r²SCAN+D3(BJ) predicts that CrI2 (P21) has a net magnetic moment μ of 0.00 μ_B/atom.

HSEsol gives a sheet of HfVS4 a net magnetic moment μ of 0.17 μ_B/atom.

PBE gives CoHfSc2B4 (C2/m) a net magnetic moment μ of 0.00 μ_B/atom.

PBEsol predicts that Bi2Mg2Eu (P-3m1) (+1.6% equibiaxial strain in (0001)) has a net magnetic moment μ of 1.40 μ_B/atom. When unstrained Bi2Mg2Eu (trigonal CaAl2Si2-type, P-3m1) is measured, the saturation moment per atom is 1.36 μB (single crystal, 2 K, SQUID magnetometry).

PBEsol predicts that FeSb (Cmcm) (+1% equibiaxial strain in (001)) has a net magnetic moment μ of 0.00 μ_B/atom.

PBEsol gives CeTl3F6 (Fm-3m) a net magnetic moment μ of 0.08 μ_B/atom.

r²SCAN predicts that RuCoNi2Al4 (R-3m) (+1.6% biaxial strain in the (0001) plane) has a net magnetic moment μ of 0.21 μ_B/atom.

PBE gives GaMn3N (Pm-3m) (ferromagnetic order) a net magnetic moment μ of 0.59 μ_B/atom.

PW91 gives NiPdPtMn (Pmmm) (applied [001]–[100] shear of +5.4%) a net magnetic moment μ of 1.24 μ_B/atom.

LDA gives L12 Pt3V a net magnetic moment μ of 0.31 μ_B/atom. As measured, it has a saturation moment per atom of 0.025 μB (4.2 K, high-field magnetization to 150 kOe).

PBEsol predicts that a freestanding sheet of CuMgCl4 has a net magnetic moment μ of 0.17 μ_B/atom.

PBE predicts that cubic perovskite MnRbF3 (same cell size and shape as RbVF3) has a net magnetic moment μ of 0.00 μ_B/atom.

PBEsol predicts that CrY2CaO6 (R-3) (-1% equibiaxial strain in (0001)) has a net magnetic moment μ of 0.20 μ_B/atom.

r²SCAN gives Ca4MoCr3O12 (P1) a net magnetic moment μ of 0.10 μ_B/atom.

LDA predicts that MnB2 (P6/mmm) (-0.8% equibiaxial strain in (0001)) has a net magnetic moment μ of 0.00 μ_B/atom. In the lab, unstrained MnB2 (AlB2 type, P6/mmm) shows a saturation moment per atom of 0.0833 μB (bulk magnetic measurements).

PBE predicts that Ni2Co4MoTa (Amm2) (+1.6% equibiaxial strain in (010)) has a net magnetic moment μ of 0.12 μ_B/atom.

PBE predicts that stannite SnMnCu2S4 (I-42m) has a net magnetic moment μ of 0.61 μ_B/atom. In the lab, it shows a saturation moment per atom of 0.5875 μB (in a saturating field, 1.4 K, vibrating-sample magnetometry).

SCAN gives YbCrMnBi2 (P3m1) (remark: 4f moments left out) a net magnetic moment μ of 0.10 μ_B/atom.

optB86b-vdW gives FeBrCl (P4/nmm) a net magnetic moment μ of 1.33 μ_B/atom.

PBEsol gives Co2Rh3Ru (C2/m) (+2.4% equibiaxial strain in (001)) a net magnetic moment μ of 0.53 μ_B/atom.

PBEsol predicts that HfZrV2O8 (P422) has a net magnetic moment μ of 0.17 μ_B/atom.

PBEsol gives La4Ni3O10 (I4/mmm) (+1.6% biaxial strain in the (001) plane, other dimensions held) (remark: doubtful) a net magnetic moment μ of 0.05 μ_B/atom.

r²SCAN+rVV10 predicts that Be3CuO4 (Amm2) has a net magnetic moment μ of 0.12 μ_B/atom.

LDA predicts that MoVSe4 (P-6m2) (-1.5% biaxial strain in the (0001) plane) has a net magnetic moment μ of 0.12 μ_B/atom.

r²SCAN gives FeCuNaF6 (P321) a net magnetic moment μ of 0.44 μ_B/atom.

PBEsol gives NiAg2GeO4 (Pmm2) a net magnetic moment μ of 0.08 μ_B/atom.

LDA predicts that MnPS3 (C2/m) (+2% (001) biaxial strain, out-of-plane dimension fixed) has a net magnetic moment μ of 0.00 μ_B/atom.

HSE06 gives VTiO4 (P21/c) (-1.5% equibiaxial strain in (001)) a net magnetic moment μ of 0.17 μ_B/atom.

PBEsol gives Sn2ZnCuO6 (R3) (under an applied pressure of 4 GPa) a net magnetic moment μ of 0.10 μ_B/atom.

r²SCAN gives InFeO3 (Pm-3m) a net magnetic moment μ of 0.66 μ_B/atom.

LDA predicts that MnRbTe2 (I-4m2) (-1.5% equibiaxial strain in (001)) has a net magnetic moment μ of 1.00 μ_B/atom.

PBEsol gives NiAs-type CrSb (P63/mmc) ((10-10)-layered antiferromagnetic order) a net magnetic moment μ of 0.00 μ_B/atom.